Computed values

With r²SCAN, we obtain for AsO2Rb (Pbcm, orthorhombic) a mass density of 4.01 g/cc, an energy above the convex hull of competing phases of -35 meV atom⁻¹ and an atomization energy per atom of 3.97 eV atom⁻¹.

Experimentally, AlLi (δ, cubic, Fd-3m) has a density of 1.725 g/cm³. Calculations on AlLi (P63/mmc, hexagonal) with GGA-PBE yield a mass density of 1.70 g/cc, an atomization energy per atom of 2.61 eV atom⁻¹ and an electronic density of states at the Fermi level N(EF) of 0.15 per eV per atom.

In the lab, AgInS2 (Pna21) shows a volume of 24.22 Å³/atom (diffraction). With GGA-PBE, we obtain for orthorhombic AgInS2 a mean atomic volume of 25.3 A^3/atom.

With HSE, we obtain for Ac3AgGeS7 (P63) a magnetic moment per atom of 0.00 μ_B/atom.

Calculations on MnN2Sr (P21, monoclinic) with r²SCAN yield a ΔHf of -0.72 eV atom⁻¹.

With r²SCAN, we obtain for AlCrMnOs (F-43m, cubic) a shear modulus of 60 GPa and a modulus of elasticity in tension of 158 GPa.

With r²SCAN, we obtain for AlNi2Zn (Fm-3m, cubic) a bulk modulus K of 174 GPa.

With r²SCAN, we obtain for NaSnAs (P63mc) a ΔHf of -0.38 eV atom⁻¹.